First-principles data

Q: What does r²SCAN give for WVO4 (Cmmm)?
A: The density of states within about 0.2 eV of the Fermi level is 0.283 states/eV per atom, the spin polarisation near the Fermi level is 74.50 % and the largest spin moment on one atom is 1.760 μB.

Q: What does GGA-PBEsol give for InGa2N3 (Cm) (+3% biaxial strain in the (001) plane)?
A: The calculated band gap is 0.6 eV.

Q: What does LDA give for GeS (germanium monosulfide) (Fm-3m) (on the lattice of GeSe)?
A: The shear modulus (Hill average) is 43.18 GPa, the Young's modulus (Hill average) is 98.51 GPa, the elastic constant C11 is 125.5 GPa, the elastic constant C12 is 5.78 GPa, the elastic constant C44 is 34.63 GPa and the Poisson's ratio (Hill average) is 0.141.

Task: estimate the GGA-PBEsol result for InAlAsSb (Pm) (on the lattice of GaAlAsSb) (remark: doubtful: the gap is so narrow that the bands may be crossed or inverted).
Answer: calculated smallest direct gap 0.074 eV

Q: What does GGA-PBE give for PdNiSi2 (Pmn21) (-4.5% uniaxial strain along [010], other dimensions held)?
A: The density of states within about 0.2 eV of the Fermi level is 0.271 states/eV per atom and the uniaxial stress, positive in tension is -13.76 GPa.

Q: What does PET-MAD-S 1.6 (machine-learned potential) give for In3BN4 (Pm)?
A: The lowest optical phonon at the zone centre (negative if imaginary) is -474.9 cm⁻¹.

Task: estimate the SevenNet-0+D3(BJ) (machine-learned potential) result for WHfSi2O8 (Imm2).
Answer: lowest optical phonon at the zone centre (negative if imaginary) -108.0 cm⁻¹

Q: What does MACE-MPA-0 (machine-learned potential) give for a 2D slab of GeBi2Te4 (+2% biaxial strain in its plane)?
A: The lowest optical phonon at the zone centre (negative if imaginary) is 25.27 cm⁻¹.

Q: What does rev-vdW-DF2 give for In5Al2N7 (C2) (+1.6% biaxial strain in the (001) plane)?
A: The electron effective mass is 0.07 m_e.

Q: What does r²SCAN give for K2CrO4 (potassium chromate) (Cmcm)?
A: The lowest optical phonon at the zone centre (negative if imaginary) is -32.77 cm⁻¹.

Q: What does GGA-PBE give for Ni3Cu3Sn2 (Pmm2) (-0.5% biaxial strain in the (001) plane)?
A: The volume is 14 Å³/atom.

Q: What does GFN1-xTB (tight binding) give for Al5As4Sb (Cm) (remark: without LO-TO splitting)?
A: The highest zone-center phonon is 368 cm-1.

In the lab, KMgBi (P4/nmm) shows a Debye temperature of 212 K (single crystal, calorimetric, T^3 term of heat capacity).
Task: estimate the PET-OMat-S (machine-learned potential) result for KMgBi (P4/nmm).
Answer: elastic constant C44 9.85 GPa, Poisson's ratio (Hill average) 0.241, longitudinal speed of sound in a polycrystal 2.836 km/s, transverse speed of sound in a polycrystal 1.655 km/s and elastic Debye temperature 167.5 K

Q: What does PBEsol+D3 give for orthorhombic ZnSiN2 (Pna21) (-0.5% biaxial strain in the (001) plane)?
A: The electron effective mass is 0.33 m_e.

In the lab, LaAs (Fm-3m) shows a = 6.13 Å (NaCl type (B1)).
Q: What does GGA-PBE give for NaCl-type lanthanum arsenide?
A: The density is 5.988 g/cm³, the mean distance to the nearest neighbour is 3.095 Å, the lattice constant a is 6.190 Å and the mean distance from the As site to its 6 nearest neighbours is 3.095 Å.

Task: estimate the SCAN result for ScGa2Al2N5 (R3m) (at 5 GPa).
Answer: calculated smallest direct gap 3.158 eV